Calculated properties

barium lanthanum fluoride BaLaF5 (P2_1/m, monoclinic) by r2SCAN+rVV10 -> shear modulus G 30 GPa, Young's modulus 79 GPa
scandium iron rhodium boride Sc2FeRh5B2 (P4/mbm, tetragonal), (101) face by DFT (r2SCAN) -> surface energy σ 2.43 J/m^2
YFe4Ge2 (P42/mnm), (110) surface by DFT (r2SCAN) -> surface energy σ 1.64 J/m^2
titanium telluride Ti5Te4 (I4/m, tetragonal) by vdW-DF-cx -> volume 20.8 Å^3/atom; vs experiment: volume 21.65 Å³/atom (diffraction)